DFT results

When orthorhombic CuIrAl (Pmmm) is calculated with r²SCAN, the calculated electronic band gap is 0.0 eV.
We ran GW (G0W0@PBE) on hexagonal BN (P-6m2) (+3% equibiaxial strain in (0001), other strain components zero) and found that its calculated electronic band gap is 5.5 eV. In the lab, unstrained BN (P-6m2) shows an optical gap of 6.04 eV (deep-UV cryogenic micro-photoluminescence of the exciton).
When trigonal TiCrAlC (P3m1) (+3% strain applied along the [0001] axis) is calculated with r²SCAN, the calculated electronic band gap is 0.0 eV.
We ran HSE06@PBE on rhombohedral ordered SnS0.5Se0.5 (R-3m) (remark: doubtful: the gap is so narrow that the bands may be crossed or inverted) and found that its calculated electronic band gap is 0.1 eV.
We ran GGA-PBE on tetragonal LiInO2 (+2% [001] uniaxial strain, lateral dimensions fixed) and found that its calculated electronic band gap is 1.6 eV. As measured, LiInO2 (I41/amd) has an optical gap of 4.0 eV (from a Tauc plot, at an unstated temperature, by diffuse reflectance, on a powder).
When orthorhombic Si2ZrO6 (Immm) is calculated with r²SCAN, the calculated electronic band gap is 2.7 eV.
When cubic NaTaO3 (shear strain of +3% between the [110] and [001] directions) is calculated with PBE0@PBE, the calculated electronic band gap is 4.8 eV. Measurements on unstrained NaTaO3 (perovskite, Pnma) find a band gap of 4.0 eV (approximate).
When AgNbS3 (R3) (R3 order with 50% unlike pairs) is calculated with GGA-PBEsol, the calculated electronic band gap is 0.2 eV.
We ran HSE06@PBE on tetragonal ordered Li3OCl0.5Br0.5 (P4/mmm) and found that its calculated electronic band gap is 6.2 eV.
We ran WC on tetragonal ordered Sn0.5Ge0.5Te (P4/mmm) and found that its calculated electronic band gap is 0.0 eV.
When monoclinic Al6P5As (Cm) is calculated with GGA-PBE, the calculated electronic band gap is 0.6 eV.
When tetragonal PbAl2ZrO6 (P4/mmm) (in the BaAl2ZrO6 lattice) is calculated with GGA-PBEsol, the calculated electronic band gap is 1.8 eV.
We ran GGA-PBE on orthorhombic ordered Ba0.5Sr0.5TiO3 (Amm2) (in the BaCaTi2O6 lattice) and found that its calculated electronic band gap is 2.1 eV. Experimentally, Ba0.5Sr0.5TiO3 (alloy, Pm-3m) has an optical gap of 3.2 eV (film, spin-coated at 8000 rpm on Si(100), annealed 850 C, reflectance Tauc plot).
We ran GGA-PBEsol on InAlO3 (R32) (+1.5% uniaxial strain along [1-100]) and found that its calculated electronic band gap is 2.4 eV.
When cubic ordered In0.75Ga0.25P (P-43m) (-2% strain applied along the [111] axis) is calculated with GLLB-SC, the calculated electronic band gap is 1.6 eV. In experiments on In0.75Ga0.25P (P63mc), the band gap is 1.6 eV (nanostructure, 10 K, photoluminescence assigned to band-to-band emission).
We ran HSE06@PBE on trigonal Al2GaP2As (P3m1) and found that its calculated electronic band gap is 1.9 eV.
When 1T-SnSe2 (P-3m1) is calculated with GW (G0W0@PBE), the calculated electronic band gap is 0.7 eV. Measurements on it find a band gap of 1.0 eV (n-type).
When a sheet of ScSbTe3 is calculated with GGA-PBEsol (remark: doubtful: the k-points may have missed a band edge, or a crossing of bands), the calculated electronic band gap is 1.1 eV.
When cubic perovskite SrTiO3 (biaxially strained by +1.5% in the (111) plane) is calculated with PBE0, the calculated electronic band gap is 3.9 eV. Experiment gives unstrained SrTiO3 (Pm-3m) a band gap of 3.2 eV (298 K).
We ran HSE on monoclinic Ca4GeN4 (P2_1/c) (biaxially strained by +1.5% in the (010) plane) and found that its calculated electronic band gap is 2.4 eV.
When trigonal InGaAlP3 (P3m1) (in the InGaAlAs3 lattice) is calculated with HSE, the calculated electronic band gap is 1.3 eV.
When tetragonal Bi2O2Te (I4/mmm) is calculated with LAK (remark: doubtful: the gap is so narrow that the bands may be crossed or inverted), the calculated electronic band gap is 0.1 eV.
We ran GGA-PBEsol on monoclinic Y2ZnZrO6 (P2_1/c) and found that its calculated electronic band gap is 2.8 eV.
When monoclinic NaMgHI2 (P2/m) is calculated with r²SCAN, the calculated electronic band gap is 2.9 eV.